Computed values

We ran HSEsol on Mo4As3P (Pm) and found that its computed band gap is 0.00 eV.
We ran DFT-PBEsol on a (010) film of NbW2TiO8 (~10 Å thick, indexed on the ordered crystal's axes, outermost O replaced by Se) and found that its mean distance to the nearest neighbour is 1.980 Å, its height between the outermost atoms is 11.24 Å and its distance from a replaced site to the nearest atom of the rest of the film is 2.437 Å.
We ran r2SCAN+rVV10 on RhLiRb2Br6(10-10) (P-3m1) (d_slab = 12.6 Å) and found that its surface energy is 0.20 J/m2.
When the Cu_{Ag} defect in Ag2SrSi2 (I4/mmm) (x_Cu = 10%) is calculated with DFT-PBEsol, the density of states within about 0.4 eV of the Fermi level is 0.305 states/eV per atom.
We ran optB88-vdW on the Sb_{Te} defect (site 3 of 3) in Hf4S4SeTe3 (P1) (site fraction 1/6) (remark: doubtful: it includes the strain energy of another functional's geometry) and found that its substitution energy is 1.32 eV.
We ran r2SCANh on IrRb4O4 (C2/m) and found that its computed widest gap near the Fermi level is 1.960 eV, its computed gap between filled and empty levels is 1.960 eV and its largest spin moment on one atom is 1.410 μB.
When a (11-20) film of AlAuTi (~11 Å thick, outermost Al replaced by In) is calculated with DFT-r2SCAN, the work function is 4.51 eV.
We ran DFT (LDA) on the Nb_{Si} defect (site 2 of 2) in y-yttrium pyrosilicate (site fraction 1/8) and found that its net spin moment of the cell is 1 μB and its largest spin moment on one atom is 0.631 μB.
When the V_{Mn}^0 defect in AlCr3Mn2Se8 (R-3m) (cell size N_atoms = 28) is calculated with PBEsol+DMFT, the largest lasting moment of a d shell in the paramagnet is 4.698 μB and the largest instantaneous moment of a d shell is 4.734 μB.
When the (100) surface of CsLi2Sb (Pmmn) (4.8 Å film) is calculated with DFT-HSE06, the surface energy is 0.35 J/m2.
When the Co_{Li} defect in ZnLiNaO2 (C2/m) (site fraction 1/6) is calculated with DFT-r2SCAN, the net spin moment of the cell is 2 μB and the largest spin moment on one atom is 2.028 μB.
When the (101) surface of MgHf4Zr5 (P4/mmm) (9.3 Å film) is calculated with r2SCAN+rVV10+SOC, the work function is 3.48 eV.
When W8ZnN9 (R3m) (distant pair) is calculated with DFT-r2SCAN (remark: doubtful: the average over energy may be far from the value at the Fermi level itself, and can even change the other way), the density of states within about 0.4 eV of the Fermi level is 0.419 states/eV per atom.
We ran DFT-r2SCAN on the Cl_{S} defect in a sheet of TaSSe (site fraction 1/12) and found that its substitution energy is -0.81 eV.
We ran r2SCAN+SOC on the Ga_{Ti}^0 defect in GaTi3 (Pm-3n) (cell size N_atoms = 32) and found that its density of states within about 0.4 eV of the Fermi level is 1.173 states/eV per atom.
As measured, KI (Fm-3m) has a bulk modulus of 12.2 GPa. When KI (Fm-3m) is calculated with DFT (LDA), the bulk modulus is 16 GPa.
We ran DFT-PBEsol on Ga2Rh2Y(100) (P4/nmm) (d_slab = 8.4 Å) and found that its density of states within about 0.2 eV of the Fermi level is 0.490 states/eV per atom.
When Rb2TeCl6 (Fm-3m) is measured, the formation enthalpy is -1231 kJ/mol (powder, 298 K, solution calorimetry in hydrochloric acid). When Rb2TeCl6 (I4/m) is calculated with DFT-HSE06, the energy of formation is -1.31 eV/atom.
We ran DFT-HSE06 on the (110) surface of RuPdGa2 (P4/mmm) (10.8 Å film) and found that its computed band gap is 0.00 eV.
We ran DFT-r2SCAN on LaPt3Al2 (P6/mmm) and found that its density of states within about 0.4 eV of the Fermi level is 0.349 states/eV per atom.
We ran r2SCAN+SOC on the Mg_{Ca} defect in Al4IrCaSi2 (P4/mmm) (site fraction 1/4) and found that its substitution energy is 2.20 eV.
When TaCs2Br3ClI2 (Fmm2) is calculated with DFT-HSE06, the energy of formation is -1.42 eV/atom.
When Si substituting for Ga in GaBPAs (R3m) (under -1.2% of biaxial strain in the (0001) plane (on the ordered crystal's own axes), 1 in 7) is calculated with WC (remark: doubtful: it includes the strain energy of another functional's geometry), the substitution energy is 0.49 eV.
In experiments on undoped GeTe (R3m), the optical gap is 0.5 eV. We ran DFT-HSE06 on the Ti_{Ge} defect in rhombohedral germanium telluride (site fraction 1/16) and found that its computed widest gap near the Fermi level is 0.781 eV, its computed gap between filled and empty levels is 0.781 eV, its net spin moment of the cell is 2 μB and its largest spin moment on one atom is 1.576 μB.
When InAgAuPd (I-4m2) is calculated with DFT-HSE06, the elastic constant C33 is 137.0 GPa, the elastic constant C44 is 53.02 GPa and the Poisson's ratio (Hill average) is 0.404.
We ran CAM-B3LYP on ErOF (R-3m) and found that its largest spin moment on one atom is 2.955 μB.
When Bi3In4Au4Sb (Cm) is calculated with DFT-PBEsol, the lattice constant a is 8.196 Å, the lattice constant b is 4.732 Å and the lattice constant c is 16.02 Å.
We ran MACE-MPA-0 (machine-learned potential) on PdZrGe (Pnma) and found that its energy of formation is -0.91 eV/atom.
When In2ZnLaMg (I-4m2) is calculated with DFT-PBEsol, the elastic constant C33 is 95.97 GPa, the elastic constant C44 is 38.32 GPa, the Poisson's ratio (Hill average) is 0.271, the longitudinal speed of sound in a polycrystal is 4.004 km/s, the transverse speed of sound in a polycrystal is 2.245 km/s and the elastic Debye temperature is 257.9 K.
We ran HISS on RuNb2Te4(110) (C2/m) (d_slab = 10.6 Å) (remark: doubtful) and found that its computed smallest direct gap is 0.741 eV.
When the V_{Si}^0 defect (site 5 of 6) in Si2CGe (Pmm2) (cell size N_atoms = 48) is calculated with GFN1-xTB (tight binding), the density of states within about 0.4 eV of the Fermi level is 0.128 states/eV per atom.
We ran DFT-r2SCAN on the V_{Hf}^0 defect (next to 2 C and 2 N) in Hf8C2N3 (C2/m) (cell size N_atoms = 26) and found that its density of states within about 0.4 eV of the Fermi level is 0.435 states/eV per atom.